First-principles data

Y-Ag-Sn compound YAgSn₂ (P4/mmm, no. 123); r2SCAN; V/N: 23 Å³ per atom
KTiON (Pca2₁, no. 29); r2SCAN; V/N: 16 Å³ per atom
T12-Ge; r2SCAN+rVV10; V/N: 23 Å³ per atom; vs experimental value: Ge (Fd-3m): volume 22.63 Å³/atom (diffraction)
cadmium zinc sulfide Cd₂ZnS₃ (Cmc2₁, no. 36); r2SCAN+rVV10; V/N: 23 Å³ per atom